DFT results

GGA-PBE predicts that ordered CsSnCl$_{1.5}$Br$_{1.5}$ (space group No. 115) (remark: doubtful) has a mean electronic relative permittivity of 4.854 and a long-wavelength refractive index (mean over directions) of 2.203.
DFT-LDA predicts that ordered MnSe$_{0.5}$Te$_{0.5}$ (space group No. 187) has a volume of 19 Å³ per atom.
DFT-LDA gives Cu$_3$Rh (space group No. 166) (remark: doubtful: it includes the strain energy of another functional's geometry) a formation energy of 0.1 eV per atom.
PET-MAD-S 1.6 (machine-learned potential) predicts that spinel cadmium indate (space group No. 227) has a volume of 14 Å³ per atom. In experiments on it, the volume is 13.75 Å³/atom (diffraction).
MS2 gives Ge$_2$Ni$_3$RuSi$_2$ (space group No. 6) a density of states within about 0.2 eV of the Fermi level of 0.226 states/eV per atom.
GGA-PBE predicts that Co$_7$Pd$_3$ (space group No. 156) has a net magnetic moment of 1.3 μB per atom.
r2SCAN meta-GGA predicts that ordered Ge$_{0.5}$Si$_2$Sn$_{0.5}$C$_2$ (space group No. 44) (biaxially strained by +3% in the (001) plane) (remark: doubtful: the k-mesh, or the interpolation on it, may be too coarse) has a density of states within about 0.2 eV of the Fermi level of 0.127 states/eV per atom.
mBJ gives LaZrNO2 (space group Pmma) a mean electron effective mass of 1.66 electron masses.
GGA-PBE gives Al$_2$NiZn (space group No. 11) (biaxially strained by +2% in the (010) plane) a lattice constant a of 6.371 Å, a lattice constant b of 2.866 Å, a lattice constant c of 6.429 Å, a density of 5.050 g/cm³, a mean distance to the nearest neighbour of 2.501 Å and a shortest distance from Ni to its first shell of neighbours of 2.451 Å.
PET-MAD-S 1.6 (machine-learned potential) gives wurtzite lithium bromide (-4.5% [1-100] uniaxial strain, lateral dimensions fixed) an energy relative to the unstrained cell of 4.720 meV/atom and a uniaxial stress, positive in tension of -1.394 GPa.
DFT-LDA predicts that As$_3$BiGaIn$_3$ (space group No. 38) (remark: without LO-TO splitting) has a highest zone-center phonon frequency of 219 cm⁻¹.
GGA-PBEsol gives zircon-type hafnium silicate (+3% shear, axes [110] and [001]) (remark: without LO-TO splitting) a highest zone-center phonon frequency of 1018 cm⁻¹. When unstrained HfSiO4 (I41/amd) is measured, the highest zone-centre phonon is 1018 cm⁻¹ (Raman spectroscopy).
HSEsol predicts that B1 cadmium sulfide has a computed smallest direct gap of 2.502 eV. Experiment gives CdS (P63mc) a band gap of 2.42 eV (bulk).
HSE06@PBE gives BaSrZr2O6 (space group P4/mmm) (+5.4% shear strain between [100] and [001]) a computed smallest direct gap of 4.944 eV.
GGA-PBEsol gives AuCuSn$_2$ (space group No. 156) a lattice constant a of 4.223 Å, a lattice constant c of 15.77 Å, a density of 10.18 g/cm³ and a mean distance to the nearest neighbour of 2.645 Å.
PET-MAD-S 1.6 (machine-learned potential) predicts that Na6NP (space group P-6m2) has a formation energy of -0.1 eV per atom.